formula  space group  system  experiment  functional  theoretical band gap [eV]
tetragonal Y$_2$Ni$_4$AlSi$_3$  P$\bar{4}$m2, #115  -  -  DFT (LDA)  0.0
trigonal Pd$_2$AuAgSn$_4$  P$\bar{3}$m1, #164  [0001] axis strained uniaxially by +1.5%  -  HSE12  0.0
hexagonal Ti$_4$InN$_2$S  P$\bar{6}$m2, #187  -2.4% biaxial strain parallel to (11$\bar{2}$0)  -  DFT-HSE06  0.0
rhombohedral lutetium sulfide  R$\bar{3}$m, #166  under biaxial strain of +2% in the (0001) plane, other dimensions fixed  unstrained Lu2S3 (R-3c): band gap 3.2 eV  HSE06+D3  3.2
hexagonal RuAl$_5$Cu$_2$  P$\bar{6}$m2, #187  -  -  DFT-r2SCAN  0.0
hexagonal Y$_3$RhPd$_2$Ga$_3$  P$\bar{6}$2m, #189  -  -  HISS+SOC  0.0
monoclinic AlGaSSe$_2$  Cc, #9  -  -  DFT-HSE06  2.8
rhombohedral CdPb$_7$Te$_8$  R3m, #160  -  -  DFT-HSE06  0.8
rhombohedral Rb$_2$CaSe$_2$O$_8$  R$\bar{3}$m, #166  keeping the Rb$_2$PbSe$_2$O$_8$ lattice  -  DSH  8.5
tetragonal BeCd$_4$S$_5$  I$\bar{4}$, #82  -  -  DFT-HSE06  2.6
monoclinic TaWCr$_2$C$_4$  C2/m, #12  -  -  DFT-HSE06  0.0
InI3  -  sheet  -  GW (G0W0 from r2SCAN)  4.1
orthorhombic lithium pertechnetate  Cmcm, #63  -  -  DFT-HSE06  4.8
bismuth-IV  Cmce, #64  -  Bi (phase not stated): band gap 0.8 eV (monolayer, planar honeycomb bonded to SiC(0001), topologically nontrivial gap)  HSEsol  0.0
antiperovskite Sc$_3$PbB  -  -  -  DFT-PBEsol  0.0
orthorhombic ZrMoGe$_4$  F222, #22  keeping the TiMoGe$_4$ lattice  -  DFT-PBEsol  0.0
KAg3F6  Cmmm  -  -  DFT-r2SCAN  0.0
In3AlP2Sb2  P-4m2  -  -  DFT-HSE06  0.8
MgCd2ZnTe4  R3m  R3m order with 20% unlike pairs  -  GAM  1.0
orthorhombic BiSbO$_2$Se  Cmmm, #65  -1.5% biaxial strain parallel to (001)  -  DFT-HSE06  0.4
rhombohedral Cd$_7$ZnS$_7$Se  R3m, #160  -  -  DFT-HSE06  2.1
tetragonal WSiSe  P4/nmm, #129  -  -  DFT-HSE06  0.0
trigonal cesium uranium iodide Cs2UI6  P-3m1, trigonal  -  -  PBEsol+U  2.0
trigonal Zr$_2$Pt$_2$Se$_5$Te$_3$  P3m1, #156  +2.4% biaxial strain parallel to (0001)  -  rMGGAC  0.0